Calculated properties

Within PBEsol, Cu₃InAl₂ (No. 123) is found to have a mean density of states in a window of roughly ±0.2 eV centred on E_F of 0.291 states/eV per atom, an intraband plasma frequency ω_p (isotropic average) of 7.248 eV, an in-plane Drude plasma frequency of 7.453 eV, a Drude plasma energy ħω_p along the c axis of 6.819 eV, a direction-averaged ρλ of 9.496 10⁻¹⁶ Ω m² and an in-plane ρ_0 × λ (⊥ c) of 9.085 10⁻¹⁶ Ω m².

Within r²SCAN+D3(BJ), BaAuIn2Ge (I4mm) (on the lattice of BaAuAl2Ge) is found to have a mean density of states in a window of roughly ±0.2 eV centred on E_F of 0.251 states/eV per atom.

PdZn₂ (No. 225) (using the PdAl₂ cell parameters) was studied in r²SCAN+SOC, where its mean density of states in a window of roughly ±0.2 eV centred on E_F equals 0.296 states/eV per atom and its average v_F equals 11.37 10⁵ m/s.

YPtAg (No. 63) was studied in r2SCAN, where its mean density of states in a window of roughly ±0.2 eV centred on E_F equals 0.425 states/eV per atom, its intraband plasma frequency ω_p (isotropic average) equals 4.179 eV and its direction-averaged ρλ equals 18.34 10⁻¹⁶ Ω m².

Within vdW-DF3-opt2, YPdP (No. 194) (remark: doubtful) is found to have a mean density of states in a window of roughly ±0.2 eV centred on E_F of 0.364 states/eV per atom.

Within rMS-RPBEl, YNbP₂ (No. 166) (using the YHfP₂ cell parameters) is found to have a mean density of states in a window of roughly ±0.2 eV centred on E_F of 0.404 states/eV per atom and an average v_F of 4.165 10⁵ m/s.

B2 IrAl (No. 221) (biaxially strained by +0.75% in the (110) plane) was studied in PBEsol, where its mean density of states in a window of roughly ±0.2 eV centred on E_F equals 0.283 states/eV per atom, its average v_F equals 3.548 10⁵ m/s, its E_strain equals 1.991 meV/atom and its average in-plane stress (tensile positive) equals 3.154 GPa.

Within HISS, CaNiSi₂ (No. 166) is found to have a mean density of states in a window of roughly ±0.2 eV centred on E_F of 0.217 states/eV per atom and an average v_F of 8.752 10⁵ m/s.

Within PBEsol+U, NaPtAgGe₂ (No. 119) is found to have a mean density of states in a window of roughly ±0.2 eV centred on E_F of 0.398 states/eV per atom.

WPdNi₄ (No. 216) was studied in mBEEF, where its mean density of states in a window of roughly ±0.2 eV centred on E_F equals 0.787 states/eV per atom.

Within HSE06, LaNiGa₅ (No. 123) is found to have a mean density of states in a window of roughly ±0.2 eV centred on E_F of 0.364 states/eV per atom.

LiRhNiIn (No. 216) was studied in PBEsol, where its mean density of states in a window of roughly ±0.2 eV centred on E_F equals 0.392 states/eV per atom, its average v_F equals 5.319 10⁵ m/s, its Hill-averaged shear modulus G_H equals 44.34 GPa, its Hill Young's modulus E_H equals 119.6 GPa, its C11 equals 161.6 GPa and its C12 equals 116.1 GPa.

ZnGePAs (No. 160) (at 4 gigapascals) was studied in r²SCAN+SOC, where its mean density of states in a window of roughly ±0.2 eV centred on E_F equals 0.039 states/eV per atom.

NbSi₃C₄ (No. 160) was studied in HSE06, where its mean density of states in a window of roughly ±0.2 eV centred on E_F equals 0.295 states/eV per atom.

Within r2SCAN, PdNi2InSb (P3m1) (at 10 GPa) is found to have a mean density of states in a window of roughly ±0.2 eV centred on E_F of 0.471 states/eV per atom.

Ti₂NbAl₃ (No. 65) was studied in HSE06, where its mean density of states in a window of roughly ±0.2 eV centred on E_F equals 0.498 states/eV per atom.

TiPdAu₂ (No. 59) was studied in SCAN, where its mean density of states in a window of roughly ±0.2 eV centred on E_F equals 0.547 states/eV per atom.

Sn3Si6C (Imm2) (+1% biaxial strain in the (001) plane) was studied in AM05, where its mean density of states in a window of roughly ±0.2 eV centred on E_F equals 0.134 states/eV per atom.

L12 AlCu3 (Pm-3m) was studied in AM05+SOC, where its mean density of states in a window of roughly ±0.2 eV centred on E_F equals 0.299 states/eV per atom.

CaLaAu₂As₂ (No. 164) was studied in r2SCAN, where its mean density of states in a window of roughly ±0.2 eV centred on E_F equals 0.365 states/eV per atom.

Within PBEsol, Ti₄AsSbBi₂ (No. 10) is found to have a mean density of states in a window of roughly ±0.2 eV centred on E_F of 0.668 states/eV per atom, a Hill-averaged shear modulus G_H of 43.81 GPa, a Hill Young's modulus E_H of 113.9 GPa, a Hill-averaged Poisson ratio of 0.299, a longitudinal sound speed in the polycrystalline material of 4.362 km s⁻¹ and a polycrystalline transverse sound velocity of 2.334 km s⁻¹.

Hf₃NbC₂N₂ (No. 99) was studied in SCAN, where its mean density of states in a window of roughly ±0.2 eV centred on E_F equals 0.243 states/eV per atom.

NbRh₂Al₃ (No. 123) (biaxially strained by -1% in the (001) plane) was studied in r²SCAN+rVV10, where its mean density of states in a window of roughly ±0.2 eV centred on E_F equals 0.350 states/eV per atom, its E_strain equals 2.678 meV/atom and its average in-plane stress (tensile positive) equals -3.139 GPa.

Within mBEEF, η-Ti₃N₂ (at 10 gigapascals) is found to have a mean density of states in a window of roughly ±0.2 eV centred on E_F of 0.345 states/eV per atom.

Mg₂Ir₂Al (No. 71) was studied in r²SCAN-L, where its mean density of states in a window of roughly ±0.2 eV centred on E_F equals 0.386 states/eV per atom.

Within WC, epsilon-Fe₃N is found to have a mean density of states in a window of roughly ±0.2 eV centred on E_F of 0.806 states/eV per atom, a DOS spin polarization near E_F of -44.09 % and a largest single-site spin moment (m_max) of 2.034 μ_B. As measured, it has an ordered moment of 2.2 μB (powder, for Fe, 4.2 K, time-of-flight neutron diffraction).

ScInAuAl (Pmmm) was studied in PBEsol, where its mean density of states in a window of roughly ±0.2 eV centred on E_F equals 0.432 states/eV per atom, its Hill-averaged shear modulus G_H equals 51.12 GPa, its Hill Young's modulus E_H equals 131.0 GPa, its Hill-averaged Poisson ratio equals 0.281, its longitudinal sound speed in the polycrystalline material equals 4.421 km s⁻¹ and its polycrystalline transverse sound velocity equals 2.440 km s⁻¹.

CdSnS2 (P4/mmm) (on the lattice of CdPbS2) was studied in HSE06, where its mean density of states in a window of roughly ±0.2 eV centred on E_F equals 0.119 states/eV per atom.

Within HSEsol, damiaoite (PtIn₂) is found to have a mean density of states in a window of roughly ±0.2 eV centred on E_F of 0.322 states/eV per atom and an average v_F of 13.48 10⁵ m/s.

Within PBEsol, VNi₅ (No. 123) is found to have a mean density of states in a window of roughly ±0.2 eV centred on E_F of 1.481 states/eV per atom, a DOS spin polarization near E_F of -48.24 %, a Hill-averaged shear modulus G_H of 96.59 GPa, a Hill Young's modulus E_H of 253.9 GPa, a C11 of 388.8 GPa and a C12 of 104.7 GPa.

Within PBEsol, Mg₃Ir₂RhGa₃ (No. 189) is found to have a mean density of states in a window of roughly ±0.2 eV centred on E_F of 0.375 states/eV per atom, a Hill-averaged shear modulus G_H of 57.50 GPa, a Hill Young's modulus E_H of 150.9 GPa, a C11 of 235.7 GPa, a C12 of 116.0 GPa and a C13 of 86.89 GPa.

Au₂Cu (No. 129) was studied in PBEsol, where its mean density of states in a window of roughly ±0.2 eV centred on E_F equals 0.293 states/eV per atom.